trigonal VHfGeO₆ (space group #156), P = 10 GPa; LDA; unit-cell edge length a 3.381 Å; c 8.132 Å; D_calc 8.208 g/cm³; mean nearest-neighbour (NN) spacing 1.981 Å; average Ge-site bond length (8 nearest neighbors) 2.030 Å
orthorhombic PdPtSi₂ (space group #31), +2.4% uniaxial strain parallel to [100]; PBEsol; unit-cell edge length a 3.619 Å; lattice constant b 5.511 Å; c 5.928 Å; D_calc 10.05 g/cm³; mean nearest-neighbour (NN) spacing 2.420 Å; shortest center-to-vertex distance in the Pd coordination polyhedron 2.410 Å
half-Heusler titanium cobalt antimonide, (111) plane strained biaxially by +1.2%; PBE; unit-cell edge length a 5.918 Å; D_calc 7.326 g/cm³; mean nearest-neighbour (NN) spacing 2.526 Å; shortest center-to-vertex distance in the Co coordination polyhedron 2.515 Å; maximum first-shell Co–neighbour separation r_max 2.578 Å; strain along the (111) plane normal -0.964 %; vs experiment: unstrained TiCoSb (half-Heusler, MgAgAs type, F-43m): a = 5.882 Å (ceramic, 300 K, X-ray powder diffraction with Ge standard)
rhombohedral V₅C₂N₃ (space group #166), P = 8 GPa; PBEsol; unit-cell edge length a 2.866 Å; c 35.34 Å; D_calc 6.358 g/cm³; mean nearest-neighbour (NN) spacing 2.016 Å; average V-site bond length (6 nearest neighbors) 2.031 Å
orthorhombic NbBiPb₂O₆ (space group #38); PBE; unit-cell edge length a 8.066 Å; lattice constant b 6.395 Å; c 7.022 Å; D_calc 7.447 g/cm³; mean nearest-neighbour (NN) spacing 2.070 Å; shortest center-to-vertex distance in the Nb coordination polyhedron 1.828 Å
tetragonal VSrBa₂O₅ (space group #140); PBE+U; unit-cell edge length a 7.260 Å; c 11.80 Å
hcp yttrium (space group #194), (0001) plane strained biaxially by -1.2%; PBEsol; unit-cell edge length a 3.550 Å; c 5.632 Å; D_calc 4.803 g/cm³; mean nearest-neighbour (NN) spacing 3.483 Å; shortest center-to-vertex distance in the Y coordination polyhedron 3.483 Å; maximum first-shell Y–neighbour separation r_max 3.550 Å; vs experiment: unstrained Y (P63/mmc): density = 4.472 g/cm³ (293 K); unstrained Y (α-Y, Mg type, P63/mmc): a = 3.648, c = 5.732 Å
trigonal PdAg (space group #156), (112̄0) plane strained biaxially by +2.4%; PBE; unit-cell edge length a 2.884 Å; c 9.600 Å; D_calc 10.52 g/cm³; mean nearest-neighbour (NN) spacing 2.792 Å; shortest center-to-vertex distance in the Pd coordination polyhedron 2.792 Å; maximum first-shell Pd–neighbour separation r_max 2.897 Å
WSeTe (space group P63mc), -2.25% biaxial strain in the (0001) plane; PBE+D3(BJ); unit-cell edge length a 3.311 Å; c 13.36 Å; D_calc 10.22 g/cm³; mean nearest-neighbour (NN) spacing 2.590 Å; shortest center-to-vertex distance in the Te coordination polyhedron 2.709 Å; maximum first-shell Te–neighbour separation r_max 2.709 Å
trigonal Cu₂SSe (space group #156), (0001) plane strained biaxially by -0.75%; LDA; unit-cell edge length a 3.757 Å; c 16.71 Å; D_calc 5.808 g/cm³; mean nearest-neighbour (NN) spacing 2.240 Å; shortest center-to-vertex distance in the Cu coordination polyhedron 2.190 Å; maximum first-shell Cu–neighbour separation r_max 2.334 Å
inverse trirutile Cr₂TeO₆; PBE (remark: not the ground state); unit-cell edge length a 4.595 Å; c 9.153 Å; D_calc 5.630 g/cm³; mean nearest-neighbour (NN) spacing 1.972 Å; vs experiment: a = 4.545, c = 8.995 Å (4 K, neutron powder diffraction)
rhombohedral Nb₂LiNaO₆ (space group #146), P = 6 GPa; PBE; unit-cell edge length a 5.292 Å; c 13.77 Å; D_calc 4.650 g/cm³; mean nearest-neighbour (NN) spacing 1.947 Å; shortest center-to-vertex distance in the Na coordination polyhedron 2.245 Å; maximum first-shell Na–neighbour separation r_max 2.486 Å
tetragonal SnSi₃ (space group #115), (001) plane strained biaxially by -1.5%; PBE; unit-cell edge length a 4.000 Å; c 5.857 Å; D_calc 3.597 g/cm³; mean nearest-neighbour (NN) spacing 2.438 Å; shortest center-to-vertex distance in the Sn coordination polyhedron 2.569 Å; maximum first-shell Sn–neighbour separation r_max 2.569 Å
tetragonal NbTaLi₂O₆ (space group #83); PBE; unit-cell edge length a 5.420 Å; c 3.940 Å; D_calc 5.506 g/cm³; mean nearest-neighbour (NN) spacing 2.064 Å
orthorhombic sodium hydroxide, P = 3 GPa; PBE; unit-cell edge length a 3.375 Å; lattice constant b 10.66 Å; c 3.356 Å; D_calc 2.199 g/cm³; mean nearest-neighbour (NN) spacing 1.413 Å; shortest center-to-vertex distance in the O coordination polyhedron 0.973 Å; vs experiment: NaOH (Cmcm) at ambient pressure: density = 2.03 g/cm³; NaOH (alpha, orthorhombic, Cmcm): a = 3.404 Å (300 K, Cmcm setting, synchrotron powder X-ray diffraction, on the paper's own axes)
trigonal SnHfS₂Te₂ (space group #156); PBE+D3(BJ); unit-cell edge length a 3.793 Å; c 12.68 Å; D_calc 6.481 g/cm³; mean nearest-neighbour (NN) spacing 2.690 Å; shortest center-to-vertex distance in the Hf coordination polyhedron 2.540 Å; maximum first-shell Hf–neighbour separation r_max 2.540 Å
tetragonal FeRuSr₂O₆ (space group #123); PBEsol; unit-cell edge length a 5.514 Å; c 3.797 Å; D_calc 6.159 g/cm³; mean nearest-neighbour (NN) spacing 2.078 Å; shortest center-to-vertex distance in the Sr coordination polyhedron 2.721 Å; maximum first-shell Sr–neighbour separation r_max 2.757 Å
hexagonal PtRu (space group #187), P = 2 GPa; r2SCAN; unit-cell edge length a 2.753 Å; c 4.382 Å; D_calc 17.10 g/cm³; mean nearest-neighbour (NN) spacing 2.707 Å; shortest center-to-vertex distance in the Pt coordination polyhedron 2.707 Å; maximum first-shell Pt–neighbour separation r_max 2.753 Å
NiAs-type chromium monotelluride (space group #194); PBEsol; unit-cell edge length a 4.036 Å; c 5.919 Å; D_calc 7.144 g/cm³; mean nearest-neighbour (NN) spacing 2.760 Å; vs experiment: a = 3.96, c = 6.16 Å (NiAs type, composition may deviate from nominal)
monoclinic AlCoNb₂S₂ (space group #6); PBE; unit-cell edge length a 5.027 Å; lattice constant b 3.346 Å; c 5.922 Å; D_calc 6.059 g/cm³; mean nearest-neighbour (NN) spacing 2.347 Å; cell angle beta (conventional cell) 112.5 °
orthorhombic Bi₂CoK₄ (space group #20); PBE; unit-cell edge length a 6.178 Å; lattice constant b 10.61 Å; c 17.34 Å
tetragonal tantalum pentoxide (Ta₂O₅) (space group #139), P = 3 GPa; PBE; unit-cell edge length a 5.278 Å; c 9.492 Å; D_calc 5.550 g/cm³; mean nearest-neighbour (NN) spacing 1.910 Å; shortest center-to-vertex distance in the Ta coordination polyhedron 1.884 Å; maximum first-shell Ta–neighbour separation r_max 1.929 Å; vs experiment: Ta2O5 (β, orthorhombic) at ambient pressure: density = 8.18 g/cm³
orthorhombic W₃NbSe₈ (space group #25), (010) plane strained biaxially by -3%; PBE+D3(BJ); unit-cell edge length a 3.218 Å; lattice constant b 12.81 Å; c 5.574 Å; D_calc 9.226 g/cm³; mean nearest-neighbour (NN) spacing 2.527 Å; shortest center-to-vertex distance in the Se coordination polyhedron 2.522 Å
Ti5Mo2C3N4 (space group Imm2), -1.5% biaxial strain in the (100) plane; PBEsol; unit-cell edge length a 3.036 Å; lattice constant b 4.188 Å; c 20.84 Å; D_calc 6.558 g/cm³; mean nearest-neighbour (NN) spacing 2.091 Å; shortest center-to-vertex distance in the C coordination polyhedron 2.084 Å
TaW2Mo2C5 (space group P3m1), P3m1 order with 20% unlike pairs; r2SCAN; unit-cell edge length a 2.934 Å; c 14.20 Å; D_calc 12.56 g/cm³; mean nearest-neighbour (NN) spacing 2.194 Å
trigonal ZnMgO₂ (space group #156); PBEsol; unit-cell edge length a 3.264 Å; c 10.29 Å; D_calc 4.258 g/cm³; mean nearest-neighbour (NN) spacing 1.973 Å
Ta3W2Pt5 (space group P4/mmm), -0.75% biaxial strain in the (001) plane; PBEsol; unit-cell edge length a 2.738 Å; c 20.54 Å; D_calc 20.34 g/cm³; mean nearest-neighbour (NN) spacing 2.738 Å; shortest center-to-vertex distance in the Pt coordination polyhedron 2.738 Å; maximum first-shell Pt–neighbour separation r_max 2.851 Å
orthorhombic Al₄Ni₂CoCu (space group #47); PBEsol; unit-cell edge length a 2.862 Å; lattice constant b 5.745 Å; c 5.782 Å; D_calc 6.075 g/cm³; mean nearest-neighbour (NN) spacing 2.474 Å; shortest center-to-vertex distance in the Cu coordination polyhedron 2.523 Å
monoclinic Si₂CGe (space group #8); rVV10; unit-cell edge length a 14.96 Å; lattice constant b 3.193 Å; c 6.269 Å; D_calc 3.199 g/cm³; mean nearest-neighbour (NN) spacing 1.976 Å; cell angle beta (conventional cell) 102.5 °
wurtzite aluminum antimonide (space group #186), P = 0.5 GPa; PBE; unit-cell edge length a 4.380 Å; c 7.209 Å; D_calc 4.124 g/cm³; mean nearest-neighbour (NN) spacing 2.687 Å; average Al-site bond length (4 nearest neighbors) 2.689 Å; vs experiment: AlSb (F-43m) at ambient pressure: density = 4.26 g/cm³ (300 K)
rhombohedral Sn₂ZnCdO₆ (space group #146); PBEsol; unit-cell edge length a 5.415 Å; c 14.42 Å; D_calc 6.956 g/cm³; mean nearest-neighbour (NN) spacing 2.065 Å; shortest center-to-vertex distance in the Sn coordination polyhedron 2.044 Å; maximum first-shell Sn–neighbour separation r_max 2.139 Å
CaPd2P2 (space group I4/mmm); PBEsol; unit-cell edge length a 4.116 Å; c 9.618 Å; D_calc 6.418 g/cm³; mean nearest-neighbour (NN) spacing 2.468 Å; shortest center-to-vertex distance in the P coordination polyhedron 2.173 Å; maximum first-shell P–neighbour separation r_max 2.444 Å; vs experiment: a = 4.145 Å (ThCr2Si2 type, X-ray powder diffraction)